According to DFT-r2SCAN, Ba3IF5 (P4/nmm) has a calculated E_gap of 4.6 eV.

At the DFT-HSE06 level, Ga2GeO5 (P2/m) shows a calculated E_gap of 4.3 eV.

According to DFT-HSE06, InSiAsO6 (P-31c) has a calculated E_gap of 4.8 eV.

At the DFT-HSE06 level, Na3BO3 (P63/m) shows a calculated E_gap of 4.4 eV.

When SmZnAsO (P4/nmm) is measured, the band gap is 1.9 eV (optical). At the DFT-HSE06 level, SmZnAsO (R-3m) (remark: 4f levels left out) shows a calculated E_gap of 1.6 eV.

In experiments on TaCuO3 (R-3c), the band gap is 2.23 eV (powder, diffuse reflectance). According to DFT-HSE06, TaCuO3 (R-3c) has a calculated E_gap of 2.1 eV.

According to DFT-HSE06, Mg3CdO4 (Pmmm) has a calculated E_gap of 3.4 eV.

According to DD-r2SCANH with spin-orbit coupling, WCuCsTe4 (I-4) has a calculated E_gap of 1.2 eV.